Computed values

[BEEF-vdW] hexagonal tungsten vanadium sulfide W3VS8 in #187 (remark: doubtful: it includes the strain energy of another functional's geometry): formation enthalpy = -0.8 eV per atom
[LDA] C40 TiSi2 in P6222: V/N = 14 A^3/atom [expt.: TiSi2 (Fddd): volume 14.14 Å³/atom (diffraction)]
[PBEsol+DMFT] cubic vanadium sulfide VS2 in #205: calculated band gap = 1.5 eV
[LDA] monoclinic Cd5SnS5Se in #8, in the unit cell of Cd5ZnS5Se: CBM effective mass = 0.40 m_0
[PET-OMat-S (machine-learned potential)] orthorhombic strontium palladium nickel silicide SrPdNiSi5 in #44 (remark: without LO-TO splitting): ω_max(Γ) = 473 cm-1
[PET-OMAD-S (machine-learned potential)] chalcopyrite AgAlS2 in I-42d, +4.5% shear strain between [110] and [001]: total energy per atom referenced to zero strain = 3.017 meV/atom, shear stress = 1.079 GPa
[DD-r2SCANH] trigonal scandium indium aluminum nitride Sc2In3AlN6 in #156, (0001) in-plane biaxial strain of +1.2%: calculated band gap = 2.2 eV
[vdW-DF-C09] cubic Nb in #229, [110]–[001] shear strain: +5.4%: mean density of states in a window of roughly ±0.2 eV centred on EF = 1.499 states/eV per atom, mean carrier speed at the Fermi energy = 5.635 10⁵ m/s
[PBEsol] rhombohedral intermetallic Sc4PdNi3 in #166, (0001) in-plane biaxial strain of -2%: V/N = 15 A^3/atom
[r2SCAN+D3(BJ)] triclinic C10H10Cl2CdN6O2 in #2, (001) in-plane biaxial strain of -1.2%: calculated band gap = 2.8 eV
[PBEsol] rhombohedral intermetallic FeCo2Ni2 in #160, (0001) in-plane biaxial strain of -1.5%: calculated band gap = 0.0 eV
[rVV10] rhombohedral C4F6 in #166, (0001) in-plane biaxial strain of +1%: V/N = 14 A^3/atom
[TM] cubic intermetallic Au3Cu in #221, (111) in-plane biaxial strain of -2% (remark: doubtful): mean density of states in a window of roughly ±0.2 eV centred on EF = 0.296 states/eV per atom, mean carrier speed at the Fermi energy = 8.892 10⁵ m/s
[r2SCAN+D3(BJ)] trigonal Hf3SSe5 in #157: hole eff. mass (directional harmonic avg.) = 0.349 m_0, G_Hill = 24.86 GPa, Hill-averaged Young's modulus = 60.34 GPa, elastic stiffness c11 = 130.9 GPa, elastic stiffness c12 = 25.55 GPa
[PBEsol] NbCu2 in Immm: lowest ω_opt(Γ) (< 0 if imaginary) = 126.3 cm-1
[MACE-MPA-0 (machine-learned potential)] tetragonal intermetallic Ta5VPt2 in #115: G_Hill = 107.5 GPa, Hill-averaged Young's modulus = 285.9 GPa, elastic stiffness c11 = 459.1 GPa, elastic stiffness c12 = 182.6 GPa, elastic stiffness c13 = 191.2 GPa, elastic stiffness c33 = 472.1 GPa
[PET-MAD-S 1.6 (machine-learned potential)] rhombohedral indium gallium aluminum antimonide InGaAl3Sb5 in #160, R3m configuration, 21% heteroatomic pairs: bulk modulus = 48 GPa
[r2SCAN] tetragonal barium titanium tin oxide Ba2TiSnO6 in #123: V/N = 13 A^3/atom
[r2SCAN+D3(BJ)] C4H11NO2S in Pmn21: V/N = 8 A^3/atom [expt.: volume 8.89 Å³/atom (100 K, diffraction)]
[TASK] NaC9H7O7 in P-1, -1.5% uniaxial strain along [001] (remark: doubtful): hole eff. mass (directional harmonic avg.) = 3.076 m_0
[AM05] cubic PbSrBiSbO6 in #216: calculated direct gap Eg,dir = 1.647 eV
[r2SCAN+D4] face-centered cubic Rn: V/N = 67 A^3/atom
[r2SCAN] monoclinic MgLi2SiS2Se2 in #6, Pm configuration, 58% heteroatomic pairs (remark: doubtful: it includes the strain energy of another functional's geometry): energy difference ΔE with respect to the C2 ordered configuration = 3.178 meV/atom
[HSE06+D3(BJ)] rhombohedral WSnS2Se2 in #160, at a pressure of 3 GPa (remark: doubtful): calculated direct gap Eg,dir = 1.677 eV
[MS2] cubic intermetallic TiAg2Al in #225, in the unit cell of TiCu2Al: mean density of states in a window of roughly ±0.2 eV centred on EF = 0.452 states/eV per atom, mean carrier speed at the Fermi energy = 4.742 10⁵ m/s
[PET-OMat-S (machine-learned potential)] orthorhombic intermetallic Rh3Co2 in #65: V/N = 13 A^3/atom
[MACE-MPA-0 (machine-learned potential)] tetragonal intermetallic Mn2NiGa3 in #123: bulk modulus = 128 GPa
[PBEsol] trigonal cobalt germanide CoGe4 in #152: bulk modulus = 108 GPa
[SevenNet-0 (machine-learned potential)] tetragonal magnesium potassium aluminum telluride Mg2KAlTe4 in #121 (remark: doubtful: it relaxed to a cell whose proportions differ from the given one's by over 8%): V/N = 36 A^3/atom
[r2SCAN] monoclinic LiCd2GaSe3S in #9: V/N = 25 A^3/atom
[optPBE-vdW] infinite-layer LaNiO2, uniaxial strain ∥ [001]: +0.8%: total magnetic moment per atom = 0.0 μB per atom
[PBEsol] Ga2TaNbO8 in Cmmm, at 6 GPa: calculated band gap = 1.7 eV